formula & symmetry & method & remark & result & experimental value \\
\hline
orthorhombic Cs₂AgNiF₆ & No. 26 & r²SCAN+U & - & density ρ 5.60 g/cc; formation energy ΔE_cp relative to the most competing phases 27 meV per atom & - \\
rock-salt LiBr & Fm-3m & r²SCAN0 & - & V/N 20.4 Å^3/atom & volume 20.81 Å³/atom (diffraction) \\
monoclinic Zr₂SiO₆ & No. 15 & HSE06 & - & calculated smallest direct gap 5.78 eV & - \\
HgB2S4 & R-3 & r²SCAN+rVV10 & - & magnetization M 0.00 μ_B/atom & - \\
hexagonal Zr₆RhSb₂ & No. 189 & r2SCAN & - & V/N 21.8 Å^3/atom & - \\
Ba2MgB6O12 & R-3m & r2SCAN & - & heat of formation -2.85 eV/atom & - \\
orthorhombic PbZrF₆ & No. 67 & r2SCAN & - & V/N 14.1 Å^3/atom & - \\
LaCoNiB2 & I-4m2 & r2SCAN & - & V/N 13.2 Å^3/atom & - \\
tetragonal K₂O & No. 139 & HSE06 & - & V/N 45.7 Å^3/atom & K2O (Fm-3m): volume 22.22 Å³/atom (diffraction) \\
triclinic Na₃Fe₂N₄ & No. 2 & PBEsol+DMFT at 600 K & - & magnetic-ion contribution to the states at the poorer edge of the DMFT gap (0 if there is no gap or a wide band sets it) 0.0 %; DMFT average long-lived local moment per Fe atom 0.6 μB & - \\
α-MnSO₄ & - & r²SCAN+rVV10 & - & maximum local magnetic moment 4.19 μB; μ_0M 0.00 T; min(E_non-FM) − E_FM -10 meV per magnetic atom & ordered moment 4.8 μB (orthorhombic, for Mn, 4.2 K) \\
Ge5As2Te & Imm2 & r²SCAN+rVV10 & - & magnetization M 0.00 μ_B/atom & - \\
tetragonal PaGa₂ & No. 141 & r2SCAN & the magnetic order is undecided & maximum local magnetic moment 0.88 μB; μ_0M 0.00 T; modulus of the electron spin polarization P(E_F) 0.0 %; min(E_non-FM) − E_FM -1 meV per magnetic atom & - \\
hexagonal GdRuPb & No. 189 & r2SCAN & - & V/N 22.2 Å^3/atom & - \\
rhombohedral BaPb₂(CO₃)₂F₂ & No. 166 & r²SCAN+rVV10 & - & density ρ 6.65 g/cc; formation energy ΔE_cp relative to the most competing phases -28 meV per atom; crystal binding energy relative to isolated atoms 5.47 eV/atom & - \\
Rb3HgClF4 & P4/mmm & r2SCAN & - & magnetization M 0.00 μ_B/atom & - \\